Within vdW-DF-cx, a sheet of 2H-WTe2 [P63/mmc] (1 layer) is found to have an ionization energy of 4.84 eV.

A neutral native Ge interstitial in orthorhombic Si₄CGe₃ [No. 38] (32-atom cell, from the pure elements) was studied in DFT-PBE (remark: doubtful: it includes the strain energy of another functional's geometry), where its defect formation energy equals 0.78 eV.

An ultrathin sheet of Ti₂Mo₂TeSe₇ was studied in revPBE (remark: doubtful), where its ionization energy equals 5.26 eV.

orthorhombic TiMoGe₂Si₂ (1 1 0) [No. 22] (8.4 Å film) was studied in DFT-PBE, where its calculated band gap equals 0.00 eV.

tetragonal Cd₂HgTe₃ (1 0 0) [No. 119] (9.4 Å film) was studied in WC, where its ionization energy equals 5.20 eV.

Within DFT-PBE, trigonal K₂Pb₂Si₂O₇ [No. 147] is found to have a bulk modulus of 40 GPa.

An ultrathin sheet of trigonal Sc₂Ge₂S₅ [No. 164] (2 layers) was studied in DFT-HSE06, where its electron affinity equals 4.80 eV.

Within DFT-PBE, rhombohedral LiAg [No. 166] is found to have a volume of 16.0 Å³/atom. Measurements on LiAg (Pm-3m) find a volume of 15.90 Å³/atom (diffraction).

Within r²SCAN+rVV10, a neutral Se vacancy (site 2 of 3) in trigonal TaMoSe₃Te [No. 156] (24-atom cell) (remark: doubtful: the average over energy may be far from the value at the Fermi level itself, and can even change the other way) is found to have a density of states within about 0.4 eV of the Fermi level of 0.459 states/eV per atom.

Within DFT-r2SCAN, TiTaSi4 [Amm2] is found to have a volume of 14.4 Å³/atom.

Br incorporated on the Te sublattice in NiAs-type ZrTe (1 in 18) was studied in DFT-PBE, where its lattice constant a equals 3.736 Å, its lattice constant c equals 7.933 Å, its mean distance from the doped site to its 6 nearest neighbours equals 2.917 Å and its change in volume per atom equals -0.635 %.

An ultrathin sheet of BiSbSe₃ was studied in DFT-HSE06 (remark: doubtful), where its ionization energy equals 6.16 eV.

The (1 1 1) surface plane of diamond (C) (16.5 Å film, hydrogen-capped) was studied in PBE0@PBE, where its ionization energy equals 4.34 eV.

Within MACE-MPA-0+D3(BJ) (machine-learned potential), a neutral P-on-In antisite in InAlPSb [Pmm2] (32-atom cell, from the pure elements) is found to have a defect formation energy of 1.51 eV.

orthorhombic RuCS (1 0 0) [No. 31] (4.3 Å film) was studied in DFT-PBE, where its work function equals 4.59 eV.

Within DFT-PBE, a (001)-oriented film of SnO₂ (about 8 Å thick, with Ge for the outermost Sn) is found to have an ionization energy of 7.37 eV.